First-principles data

compound, symmetry, case, method, remark, V/N [Å³ per atom], observed
Nb3Al3C5, P63/mmc, at 5 GPa, PET-OMAD-S (machine-learned potential), -, 11, -
LiMoN2, "R3m, no. 160", ε_biax = +2% in the (10-10) plane, PBE, -, 10, -
ordered Na0.75Li0.25S, "P-6m2, no. 187", -, PET-MAD-S 1.6 (machine-learned potential), -, 21, -
ordered BeTe0.5Se0.5, "P-4m2, no. 115", -, SCAN, -, 20, -
Au3Li, "I4/mmm, no. 139", -, r2SCAN, -, 16, Au3Li (Pm-3m): volume = 15.68 Å³/atom (diffraction)
tetragonal perovskite BaO3Ti, -, -, PBE, -, 13, volume = 12.86 Å³/atom (diffraction)
F2Ge, "Pnma, no. 62", -, PBE, -, 17, F2Ge (P212121): volume = 16.73 Å³/atom (diffraction)
C5GeSi4Sn2, "Pm, no. 6", uniaxial strain ∥ [100]: +2.4%, r2SCAN, -, 13, -
alpha-MnS, "Fm-3m, no. 225", ε_biax = +1.2% in the (001) plane, rev-vdW-DF2, not the ground state, 16, unstrained MnS (Fm-3m): volume = 17.82 Å³/atom (diffraction)
Si4CGe3, Amm2, -, PBEsol, -, 18, -
Al3InP4, Amm2, +2.25% uniaxial strain along [100], GFN1-xTB (tight binding), -, 23, -
chalcopyrite AgAlSe2, I-42d, -1.5% biaxial strain in the (110) plane, PET-MAD-S 1.6 (machine-learned potential), -, 24, unstrained AgAlSe2 (I-42d): volume = 23.83 Å³/atom (diffraction)
permingeatite (Cu3SbSe4), -, -, r2SCAN, -, 23, volume = 22.59 Å³/atom (diffraction)
ordered Mg0.25Zn0.75Te, "P63mc, no. 186", -, PBEsol, -, 29, -
cubic SrTiO3, Pm-3m, -, vdW-DF, -, 13, volume = 11.91 Å³/atom (diffraction)
rock-salt SSc, -, -, PW91, -, 18, volume = 17.23 Å³/atom (diffraction)
ordered InGa0.5Al0.5Se3, "R3, no. 146", -, PBE, -, 24, -
hexagonal Gd2O3, -, -, SevenNet-0 (machine-learned potential), -, 14, Gd2O3 (Ia-3): volume = 15.70 Å³/atom (diffraction)
NaCu4Sb2, R-3m, -, PBE, -, 19, -
beta′-AuZn, -, -, PBE, -, 16, volume = 16.23 Å³/atom (diffraction)
ordered Hg0.5Zn0.5S, "P3m1, no. 156", -, PBEsol, -, 22, -
ordered YRe2Si0.5Ge0.5C, "Amm2, no. 38", ε_biax = -3.6% in the (001) plane, r2SCAN, -, 15, -
AuGa3, "Pm-3n, no. 223", pressure: 2.5 GPa, vdW-DF-cx, -, 18, -
fluorite-type NiSi2, -, uniaxial strain ∥ [001]: -1.5%, GFN1-xTB (tight binding), -, 15, unstrained NiSi2 (Fm-3m): volume = 13.17 Å³/atom (diffraction)
O8Sr3V2, "R-3m, no. 166", uniaxial strain ∥ [0001]: +1.2%, PBEsol, -, 14, unstrained O8Sr3V2 (R-3m): volume = 14.10 Å³/atom (diffraction)
Pb7Pt2Sn, "Cm, no. 8", ε_biax = +0.5% in the (001) plane, PET-OMAD-S (machine-learned potential), -, 27, -
Al2N6Sc3Y, "C2, no. 5", ε_biax = -1% in the (001) plane, MACE-MPA-0 (machine-learned potential), -, 11, -
CHf2Mo2N3, "P-6m2, no. 187", uniaxial strain ∥ [11-20]: +1.5%, PBEsol, -, 11, -
Cs2HgSe, "P4/mmm, no. 123", "P4/mmm-type order, 33% pairs of dissimilar atoms", PBEsol, -, 39, -
ZrSiO4, Pmc21, -, PBEsol, -, 15, ZrSiO4 (I41/amd): volume = 10.90 Å³/atom (diffraction)
Ge3NiRu5Si3, "Imm2, no. 44", uniaxial strain ∥ [010]: +2.4%, r2SCAN, -, 13, -
FeNi3ZnAl3, P4mm, -, WC, -, 12, -